Computed values

DFT-PBEsol predicts that Au2YMg in No. 225 (remark: without LO-TO splitting) has a highest optical phonon frequency at Γ of 215 cm^-1.
In experiments on CaPtO3 (Cmcm), a = 3.126, b = 9.92, c = 7.351 Å (diffraction, on the paper's own axes). DFT-r2SCAN gives CaPtO3 in Cmcm a cell length a of 3.151 Å, a lattice parameter b of 9.911 Å, a c of 7.373 Å, a theoretical density of 8.169 g/cc and a mean NN distance of 2.087 Å.